DFT results

We ran PET-OMat-S (machine-learned potential) on rhombohedral Ti3NbCo8 [R3m] and found that its formation energy is -0.27 eV/atom.
When trigonal In2AlSb3 [P3m1] is calculated with PBEsol, the G_VRH is 23.00 GPa, the E_Hill is 59.18 GPa, the C11 is 80.86 GPa, the C12 is 31.34 GPa, the C13 is 26.06 GPa and the C33 is 86.94 GPa.
We ran WC on cubic Ba2TiSnO6 [Fm-3m] (+1.2% biaxial strain parallel to (001)) and found that its theoretical electronic band gap is 2.82 eV.
We ran PBEsol on orthorhombic Hf2W [Cmmm] (uniaxial strain ∥ [010]: +2.4%, transverse dimensions constant) (remark: doubtful) and found that its elastic strain energy is 7.547 meV/atom.
When MoSTe [P-3m1] (-1.5% biaxial strain in the (0001) plane) is calculated with PET-OMAD-S+D3(BJ) (machine-learned potential), the elastic strain energy is 6.270 meV/atom and the mean in-plane stress σ∥ (positive = tensile) is -3.517 GPa.
When Ca4Fe6MoO16 [Fmm2] is calculated with PBE+U, the a is 13.87 Å, the cell length b is 13.88 Å and the c-axis lattice parameter is 9.835 Å.
When trigonal HfGeTiO6 [P3m1] is calculated with PBEsol (remark: doubtful), the electron effective mass m* is 1.33 m0.
We ran rSCAN on hexagonal BaSrMn2O6 [P-6m2] (-1.2% [1-100] uniaxial strain) (remark: not the ground state) and found that its highest spin magnetic moment among all atomic sites is 2.783 μ_B.
We ran PBEsol on tetragonal Ti2PdZn [P4/mmm] (+2% biaxial strain parallel to (001)) and found that its strain perpendicular to the (001) plane is -3.238 %.
When orthorhombic Hf2NbTa2C5 [Imm2] (+0.75% [100]/[001] shear strain) is calculated with PBE, the elastic strain energy is 0.541 meV/atom and the τ is 1.958 GPa.
We ran r2SCAN on tetragonal In2S2Te [I4/mmm] and found that its mean atomic volume is 23.9 Å³/atom.
We ran PW91 on a nanosheet of MoW3S2Se6 (both in-plane lattice constants changed by +3%) and found that its theoretical electronic band gap is 1.11 eV.
We ran PBE on orthorhombic NbTiGe2 [Cmmm] and found that its mean atomic volume is 16.6 Å³/atom.
As measured, ZrO2 (monoclinic, P21/c) has a highest zone-centre phonon of 753 cm⁻¹ (powder, Raman spectroscopy). We ran LDA on ferroelectric orthorhombic zirconia (remark: without LO-TO splitting) and found that its top zone-centre optical mode is 725 cm^-1.
When orthorhombic MnZnTiO4 [Imma] (-1.5% [001] uniaxial strain) is calculated with SevenNet-0 (machine-learned potential), the mean atomic volume is 11.6 Å³/atom.
We ran WC on trigonal Cd3Mg3S5Se [P3m1] and found that its electron effective mass m* is 0.18 m0.